| Crystal | Symmetry | System | Functional | Remark | Result | measured |
|---|---|---|---|---|---|---|
| MnFe5In4 | P4/mmm | - | PET-OMat-S (machine-learned potential) | without LO-TO splitting | ω_max(Γ) 251 cm-1 | - |
| antimony pentachloride | P2_1/c | at 3 GPa | r2SCAN+D3(BJ) | - | V/N 23.5 Å³ per atom | SbCl5 (P21/c) at ambient pressure: volume 27.27 Å³/atom (diffraction) |
| Cd3Be2Se4Te | Imm2 | - | HSE06 | - | formation energy per atom -0.70 eV per atom | - |
| MgHg5Se6 | R3 | - | MACE-MPA-0 (machine-learned potential) | without LO-TO splitting | ω_max(Γ) 240 cm-1 | - |
| ordered Ga0.5Al0.5N | Cm | - | LAK | - | mh* (harmonic average over directions) 0.691 m_e | - |
| Pd5Cu4 | I4/mmm | +2% biaxial strain in the (100) plane | PET-MAD-S 1.6 (machine-learned potential) | - | E_strained − E_unstrained 7.313 meV per atom; mean in-plane stress σ∥ (positive = tensile) 4.294 GPa | - |
| lead carbonate | Pmmn | - | SCAN | doubtful: it includes the strain energy of another functional's geometry | formation energy per atom -1.47 eV per atom | PbCO3 (orthorhombic, Pnma): formation enthalpy -699.1 kJ/mol (298 K) |
| rhombohedral S | R-3 | - | HSE06+D3 | - | energy at which optical absorption first reaches 10 per micrometre 4.350 eV; optical reflectivity at a wavelength of 589 nm 13.80 %; refractive index n (λ = 589 nm) 2.182; k at 589 nm 0.000; refractive index n (λ = 193 nm) 2.030; k at 193 nm 0.927 | S (orthorhombic, Fddd): refractive index 2.04 (at 589 nm, single value) |
| Ni3Ga | I4/mmm | - | r2SCAN | - | ρ 9.229 g cm⁻³; nearest-neighbor distance averaged over all atoms 2.469 Å; lattice constant a 3.642 Å; lattice constant c 6.669 Å; average Ga-site bond length (12 nearest neighbors) 2.504 Å | - |
| triiron aluminide | Fm-3m | +1.5% uniaxial strain along [110] | LDA | - | density of states within about 0.2 eV of the Fermi energy 1.167 states/eV per atom; Fermi velocity averaged over the Fermi surface 1.851 10⁵ m/s; spin polarisation in the vicinity of the Fermi level 7.41 %; maximum local spin moment 2.187 μ_B; spin-orbit-induced magnetic anisotropy energy (positive for an easy axis) 0.011 meV per atom; magnetocrystalline anisotropy constant K (K > 0 for an easy axis) 0.157 MJ/m³ | unstrained Fe3Al (Fe3Al-type ordered, Fm-3m): magnetic anisotropy constant -0.019 MJ/m³ (80 K, K1, annealed, ordered); unstrained Fe3Al (Fm-3m): ordered moment 1.5 μB (for Fe) |
| Ag2Cr3NbS8 | R-3m | spins up-up-down | r2SCAN | - | maximum local spin moment 2.794 μ_B; energy relative to the ferromagnetically initialized state 45.44 meV per Cr atom | - |
| lithium orthoniobate | I4/mmm | - | vdW-DF2 | - | Hill-averaged shear modulus GH 79.13 GPa; modulus of elasticity (Hill average) 184.8 GPa; second-order elastic constant C11 285.4 GPa; second-order elastic constant C12 90.33 GPa; second-order elastic constant C13 49.75 GPa | - |